SevenNet-l3i5+D3(BJ) (machine-learned potential) predicts that trigonal strontium osmium oxide (Sr₂OsO₆) [P-3] has an incompressibility of 88 GPa. DD-RSH-CAM predicts that hexagonal zinc telluride [P6₄22] ([0001] axis strained by +2.25%, remaining dimensions unchanged) has a calculated minimum direct band gap of 1.364 eV. In the lab, unstrained ZnTe (sphalerite, F-43m) shows a band gap of 2.25 eV (at Γ). HISS gives orthorhombic barium palladium oxide (Ba₂PdO₃) [Immm] a mean atomic volume of 17.2 Å3/atom. Measurements on it find a volume of 17.39 Å³/atom (diffraction). PBEsol predicts that monoclinic MgCd₂PClI₂ [Pm] (at the lattice parameters of MgCd₂AsClI₂) has a lowest optical-branch frequency at the BZ center (negative for an imaginary mode) of 27.50 1/cm, a direction-averaged optical dielectric constant of 4.914 and a mean long-wavelength refractive index of 2.217. TM predicts that orthorhombic Ge₂C [Imm2] has a N(E) within ~0.2 eV of E_F of 0.087 states/eV per atom. HSE06 predicts that Be2CdS2Se [Cmc21] has a calculated minimum direct band gap of 3.721 eV. PBEsol gives cubic indium manganese copper fluoride (In₂MnCuF₆) [Fm-3m] a heat of formation of -1.79 eV per atom. r2SCAN+D3(BJ) predicts that monoclinic W₂MoS₅Te [Cm] has a heat of formation of -0.86 eV per atom. OFR2 gives SrSi2 [P-3m1] a mean atomic volume of 23.1 Å3/atom. In the lab, SrSi2 (P4132) shows a volume of 23.26 Å³/atom (diffraction). PBEsol predicts that monoclinic CsSnF₂Br [Cm] (uniaxial strain ε = +1.5% along [010]) has a lowest optical-branch frequency at the BZ center (negative for an imaginary mode) of 45.37 1/cm, a direction-averaged optical dielectric constant of 3.257 and a mean long-wavelength refractive index of 1.805. PBEsol gives Zn7Se5Te2 [R3m] (remark: without LO-TO splitting) a highest optical phonon frequency at Γ of 239 1/cm. SevenNet-0 (machine-learned potential) gives Ge4S5O3 [P1] an incompressibility of 20 GPa. rVV10 predicts that trigonal Hf₂S₃Te [P3m1] has an incompressibility of 35 GPa. PET-OMat-S (machine-learned potential) predicts that tetragonal Ta₃AuZn₂ intermetallic [P4/mmm] (remark: without LO-TO splitting) has a highest optical phonon frequency at Γ of 218 1/cm. HSE12s predicts that orthorhombic copper zinc silicide (CuZn₂Si) [Pmm2] (at the lattice parameters of CuZn₂Al) has a calculated band-gap energy of 0.00 eV. SG4 gives orthorhombic VIr (uniaxial strain ε = -2.4% along [010]) (remark: without LO-TO splitting) a highest optical phonon frequency at Γ of 328 1/cm. BEEF-vdW gives tetragonal iron trialuminide [P4₂/mnm] (remark: doubtful: the gap is so narrow that the bands may be crossed or inverted) a calculated minimum direct band gap of 0.725 eV. WC gives defect chalcopyrite CdAl₂Te₄ [I-4] (remark: doubtful: it includes the strain energy of another functional's geometry) a heat of formation of -0.42 eV per atom. PET-MAD-S 1.6 (machine-learned potential) predicts that TaVN [P-3m1] has an incompressibility of 242 GPa. HSEsol predicts that orthorhombic zirconium molybdenum tungsten silicide (Zr₃MoW₂Si₃) [Amm2] has a calculated band-gap energy of 0.00 eV. r2SCAN predicts that cubic SrYGa₄ intermetallic [F-43m] has a mean atomic volume of 20.8 Å3/atom. SOGGA predicts that VW2C2N [Amm2] has a mean atomic volume of 9.7 Å3/atom. r2SCAN predicts that hexagonal VCuNi intermetallic [P-6m2] has a lowest optical-branch frequency at the BZ center (negative for an imaginary mode) of -170.2 1/cm. PBEsol gives tetragonal RuCuIn intermetallic [P4/nmm] an elastic modulus C33 of 186.9 GPa, an elastic modulus C44 of 77.45 GPa, a Poisson's ratio (Voigt–Reuss–Hill average) of 0.322, a longitudinal wave velocity of the polycrystalline aggregate of 4.881 km/s, a polycrystalline shear wave velocity of 2.502 km/s and a Debye characteristic temperature from elastic data of 339.4 K. N12 predicts that orthorhombic aluminum trihydride [Immm] (remark: doubtful: it includes the strain energy of another functional's geometry) has a heat of formation of 0.16 eV per atom. Measurements on AlH3 (R-3c) find a formation enthalpy of -11 kJ/mol. HISS gives MnFeZn4 [P4/mmm] (-0.8% uniaxial strain along [100]) a net magnetic moment μ of 1.19 Bohr magnetons per atom. PET-OMat-S+D3(BJ) (machine-learned potential) predicts that monoclinic In₄Se₅S [Cm] has a mean atomic volume of 25.0 Å3/atom. r2SCAN gives trigonal indium tin antimonide (InSnSb) [P3m1] (uniaxial strain ε = -0.75% along [0001]) a lowest optical-branch frequency at the BZ center (negative for an imaginary mode) of 76.13 1/cm. PET-MAD-S 1.6 (machine-learned potential) predicts that tetragonal Ag₂Ir₅ intermetallic [I4/mmm] has a mean atomic volume of 15.1 Å3/atom. PBEsol gives FeCo2Ga [Fm-3m] (+1.6% biaxial strain in the (001) plane) a net magnetic moment μ of 1.25 Bohr magnetons per atom. Measurements on unstrained FeCo2Ga (Fm-3m) find a net moment of 1.26 μB/atom. r2SCAN+SOC predicts that tetragonal HfCo₂Cu intermetallic [P4/mmm] has a net magnetic moment μ of 0.22 Bohr magnetons per atom. HSE06 gives cubic barium oxide (Ba₄O₃) [P-43m] a mean atomic volume of 31.6 Å3/atom.